r2SCAN meta-GGA run on CaPt5 (P6/mmm), (10-11) surface, ending in half a plane of Pt over Pt and CaPt2 finished: WF = 4.80 eV
r2SCAN with HSE06 band edges run on rutile SnO₂ (P4₂/mnm, tetragonal), substitutional Gd on the Sn site (remark: further charges may be stable; 4f levels left out) finished: (0/-1) defect level above the top of the valence band = 0.89 eV, (0/-1) defect level below the bottom of the conduction band = 1.95 eV
r2SCAN meta-GGA run on Nb₃Al₂C (P4₁32, cubic), Ta as a dilute alloying solute (remark: it replaces Nb) finished: E_sol at the solubility limit = 0.11 eV, ΔV = -0.5 Å³ per solute atom
HSE06 hybrid DFT run on CaY2O4 (Pnma), (100) surface, ending in half a plane of Ca over O, O, Y, YO, O, O, YO, Y, O, O, 2 Ca and O, from the bulk band edges finished: ionization potential = 5.28 eV
r2SCAN meta-GGA run on type-I clathrate Ba₄Cu₃Ge₂₀, (110) surface, outermost layer a half-occupied layer of BaCu, subsurface Ge finished: surface energy σ = 0.79 J/m^2
HSE06 hybrid DFT run on α-Al₂O₃, substitutional N on the O site adjacent to substitutional Si on the Al site (remark: another spin is within 0.1 eV) finished: total magnetic moment in charge state +2 = 0 μ_B
r2SCAN+U run on Al₁.₂₅V₀.₇₅O₃ (C2/c, monoclinic), statistically disordered mixed crystal finished: mixing energy = 35.4 meV per atom, interaction parameter Ω = 0.378 eV per shared site, ρ = 4.36 g/cc, volume expansion relative to Vegard's rule = 0.6 %
HSE06 on a learned potential's paths run on alpha-PbO (P4/nmm), O migration by the vacancy mechanism, charge: -2, path: the easiest finished: migration energy = 0.41 eV
r2SCAN+rVV10 with HSE06 band edges run on SrIn2P2 (P63/mmc), C on P's site finished: (0/-1) defect level above the top of the valence band = 0.01 eV, (0/-1) defect level below the bottom of the conduction band = 1.01 eV
r2SCAN meta-GGA run on Ti2CrRh (P4/mmm), (001) surface, ending in half a plane of Rh over Ti finished: mean in-plane tensile surface stress = 1.6 N/m
r2SCAN meta-GGA run on ordered Ba₀.₈₇₅Sr₀.₁₂₅TiO₃ (I4mm, tetragonal), (110) surface, outermost layer a half-occupied layer of O, subsurface Ba₃SrTi₄O₄, from the bulk band edges finished: electron affinity χ = 3.97 eV
HSE06 hybrid DFT run on GaN, substitutional P on the N site adjacent to interstitial Li finished: total magnetic moment in charge state +1 = 0 μ_B
r2SCAN meta-GGA run on Nd₂Ni₂Al (Immm, orthorhombic), (101) surface, outermost layer Nd, subsurface 2 Ni finished: WF = 2.42 eV
r2SCAN+rVV10 run on Au2SnF8 (P-1), (01-1) surface, ending in F over F and F, from the bulk band edges finished: electron affinity χ = 7.21 eV
r2SCAN+rVV10 run on Sb2S3 (P21/m) finished: formation energy per atom = -0.26 eV atom⁻¹ [experimental value: Sb2S3 (Pnma): formation enthalpy -151.7 kJ/mol (298 K, EMF of concentration cells)]
r2SCAN meta-GGA run on HoPdGa (Pnma), (001) surface, ending in Ga over Pd finished: surface energy σ = 1.60 J/m^2
r2SCAN meta-GGA run on Cu₃VSeS₃ (R3m, rhombohedral), (022̄1) surface, outermost layer 3 Cu, subsurface S finished: WF = 5.83 eV
r2SCAN with HSE06 band edges run on δ-WO₃, interstitial Cu (remark: further charges may be stable) finished: number of unpaired spins in charge state +3 = 0.00, number of unpaired spins in charge state +2 = 1, number of unpaired spins in charge state +1 = 0.00
DD-RSH-CAM run on barite (BaSO₄), substitutional K on the Ba site (remark: further charges may be stable) finished: (0/-1) defect level above the top of the valence band = 2.19 eV, (0/-1) defect level below the bottom of the conduction band = 8.47 eV
r2SCAN meta-GGA run on TiW3N4 (Pm-3m), (310) surface, ending in half a plane of W2N2 over TiWN2 finished: mean direction-averaged surface stress (tensile positive) = 6.1 N/m
HSE06 on a learned potential's paths run on Cu₂CdSiTeSe₃ (Cm, monoclinic), diffusion of interstitial Cu, ion charge: 1, path: the easiest finished: migration energy = 0.20 eV
r2SCAN meta-GGA run on LaGdO₃ (Ia3̄, cubic), statistically disordered mixed crystal finished: mean absolute spin magnetic moment within Gd atomic spheres = 6.86 μ_B
r2SCAN with HSE06 band edges run on Ca2MgO3 (P-3m1), interstitial O, in the growth that favours it most (remark: further charges may be stable) finished: formation energy for E_F in the middle of the band gap = 2.52 eV
r2SCAN with HSE06 band edges run on 3R-CuAlO₂, substitutional Mg on the Cu site, under the most favorable growth conditions for the defect finished: defect formation energy ΔH_D,q (q = +1, E_F = E_V) = 1.29 eV, defect formation energy ΔH_D,q (q = 0, E_F = E_V) = 3.88 eV, defect formation energy ΔH_D,q (q = -1, E_F = E_V) = 7.11 eV
r2SCAN with HSE06 band edges run on RbLuO₂ (R3̄m, rhombohedral), O vacancy, under the most favorable growth conditions for the defect (remark: further charges may be stable) finished: defect formation energy ΔH_D,q (q = +2, E_F = E_V) = -3.63 eV, defect formation energy ΔH_D,q (q = +1, E_F = E_V) = -1.13 eV, defect formation energy ΔH_D,q (q = 0, E_F = E_V) = 2.82 eV
r2SCAN meta-GGA run on Na₃Ca₃InP₄ (P6₃mc, hexagonal), (213̄0) surface, outermost layer Na (out of NaCa), subsurface Ca, Na (out of NaInP), P, P, NaCa, P, InP (out of NaInP), Ca (out of NaCa) and NaCa, from the bulk band edges finished: ionization potential = 2.63 eV
r2SCAN with HSE06 band edges run on Rb2In2(Te4O10)(TeO3)2 (P-1), F on O's site, site 2i at 0.27 0.89 0.15, in the growth that favours it most (remark: further charges may be stable) finished: formation energy for E_F in the middle of the band gap = 0.45 eV
r2SCAN with HSE06 band edges run on double perovskite Ba₂ZnMoO₆, O vacancy (remark: further charges may be stable) finished: (+2/+1) defect level above the top of the valence band = 2.77 eV, (+2/+1) defect level below the bottom of the conduction band = 0.85 eV
r2SCAN meta-GGA run on L12 ZrPt₃, (110) surface, outermost layer a half-occupied layer of ZrPt, subsurface 2 Pt finished: surface energy σ = 2.29 J/m^2
r2SCAN meta-GGA run on ErCu4Al8 (I4/mmm), dilute Nb solute (remark: it replaces Al) finished: E_sol at the solubility limit = 1.94 eV, ΔV = 4.9 Å³ per solute atom
r2SCAN+rVV10 run on BaDyCuTe₃ (Cmcm, orthorhombic), (011) surface, outermost layer Cu, subsurface Te (remark: 4f levels left out) finished: E − E_VBM of occupied surface states = 0.21 eV, mean in-plane tensile surface stress = 0.8 N/m
r2SCAN meta-GGA run on SrMg (Pm-3m), (110) surface, ending in SrMg over SrMg finished: mean in-plane tensile surface stress = 0.1 N/m